DFT results

DFT (r2SCAN) run on orthorhombic ScHf₅Zr₂ [Fmm2] finished: shear modulus = 56.9 GPa, Young's modulus = 143 GPa, Poisson ratio = 0.26, density = 10.2 g/cm³, hydrostatic bulk modulus = 99.0 GPa, universal anisotropy index = 0.01
r2SCAN+U+rVV10 shifted to the HSE06 gap run on AgMnBr3 [C2/m] finished: refractive index at 589 nm (nearly perpendicular to the ab plane) = 2.03, refractive index at 589 nm (along b) = 2.09, refractive index at 589 nm (at 4° from a) = 2.10
DFT (r2SCAN) run on trigonal LaYAu₂Si₂ [P3̄m1] finished: width of hyperbolic range = 0.00 eV, mean interband ε2 from 800 to 2500 nm = 28
r2SCAN+rVV10 run on monoclinic NH₄B₁₁O₁₆(OH)₂ [C2/c] finished: electron effective mass = 0.62 m_e
DFT (r2SCAN) run on rhombohedral ScTi₃Ni₄ [R3̄m] finished: wavelength (dip in reflectance) = 600 nm, reflectance (dip in reflectance) = 42 %
DFT (r2SCAN) run on monoclinic Y₆SbP₂S₃ [C2/m] finished: bulk modulus = 85 GPa
DFT (r2SCAN) run on PrMn6Sn6 [Immm] finished: mean Bader charge (Pr) = 1.34 e, mean Bader charge (Mn) = 0.31 e, mean Bader charge (Sn) = -0.53 e
r2SCAN+rVV10 run on triclinic RbSbSe₂ [P1̄] finished: shear modulus = 10.5 GPa, Young's modulus = 26.7 GPa, Poisson ratio = 0.27, density = 4.67 g/cm³, hydrostatic bulk modulus = 18.9 GPa, universal anisotropy index = 1.0
r2SCAN+rVV10 shifted to the HSE06 gap run on orthorhombic CH₃N₂ORb [Pbca] finished: refractive index at 589 nm (along a) = 1.66, refractive index at 589 nm (along b) = 1.60, refractive index at 589 nm (along c) = 1.68
r2SCAN+rVV10 run on Ba6Se3I2 [C2/m] finished: mean Bader charge (Ba) = 1.20 e, mean Bader charge (Se) = -1.55 e, mean Bader charge (I) = -0.97 e
DFT (r2SCAN) run on tetragonal Ti₅Fe₄Ir [P4/mmm] finished: absorption of a small sphere in water (400 to 700 nm) = 11 μm²/μm³, absorption of a small sphere in water (700 to 1350 nm) = 4.9 μm²/μm³
DFT (r2SCAN) run on trigonal YAgZnF₆ [P3̄1c] finished: electron effective mass = 0.56 m_e
r2SCAN+rVV10 run on C11H14N4O9Zn [P-1] finished: electrons per atom (filled shells, N 2p) = 3.8, band centre from the valence band top (filled shells, N 2p) = -5.23 eV, electrons per atom (filled shells, H 1s) = 0.5, band centre from the valence band top (filled shells, H 1s) = -7.31 eV
r2SCAN+rVV10 run on tetragonal Cs₂SrI₂Cl₂ [I4/mmm] finished: nearest neighbours (Sr–Cl) = 2.81 Å, nearest neighbours (Sr–I) = 3.24 Å, nearest neighbours (Cs–Cl) = 3.78 Å
r2SCAN+rVV10 run on Cs2MoS4 [Pnma] finished: volume = 33 Å³/atom [experiment: volume = 33.24 Å³/atom (diffraction)]
r2SCAN+rVV10 run on AgNb2S4 [P3m1] finished: interband ε2 (0.5 eV) = 0.02, interband ε2 (0.75 eV) = 0.00, interband ε2 (1 eV) = 0.01, interband ε2 (1.25 eV) = 2.8, interband ε2 (1.5 eV) = 5.2, interband ε2 (2 eV) = 5.0
DFT (r2SCAN) run on monoclinic Cr₄Rh₂Ir₃ [C2/m] finished: nearest neighbours (Ir–Ir) = 2.61 Å, nearest neighbours (Cr–Ir) = 2.64 Å, nearest neighbours (Cr–Rh) = 2.65 Å
r2SCAN+U+rVV10 run on trigonal Cs₃SrMn₂Cl₉ [P3̄m1] finished: distance to the next valence band of its spin = 0.00 eV
DFT (r2SCAN) run on G-phase Nb₆Ni₁₆Si₇ finished: colour CIELAB (L*) = 80, colour CIELAB (a*) = 1, colour CIELAB (b*) = 2, colour CIELAB (C*) = 2
DFT (r2SCAN) run on tetragonal double perovskite Sr₂CdWO₆ finished: field gradient Vzz (Sr) = -8.50 ×10²¹ V/m², field gradient's asymmetry (Sr) = 0.00, quadrupole coupling size (Sr) = 62.7 MHz, highest NQR line (Sr) = 10.4 MHz, field gradient Vzz (Cd) = -0.39 ×10²¹ V/m², field gradient's asymmetry (Cd) = 0.00
DFT (r2SCAN) run on Mg2Ga9Al [P4/mmm] finished: resistivity times mean free path along worst axis = 9.20 ×10⁻¹⁶ Ω m²
DFT (r2SCAN) run on orthorhombic Pd₃Cu₂Sn [Cmmm] finished: calculated band gap with spin-orbit coupling = 0.00 eV
DFT (r2SCAN) run on Ti3TaNi2 [P4/mmm] finished: nearest neighbours (Ti–Ni) = 2.57 Å, nearest neighbours (Ti–Ta) = 2.90 Å
DFT (r2SCAN) run on orthorhombic Na₂CeMnS₄ [Imma] finished: electron density of states mass = 33 m_e, effective density of conduction states at 300 K = 4.7e+21 per cm³, distance to the next conduction band of its spin = 0.00 eV, hole mass = 1.5 m_e, hole density of states mass = 3.0 m_e, effective density of valence states at 300 K = 1.3e+20 per cm³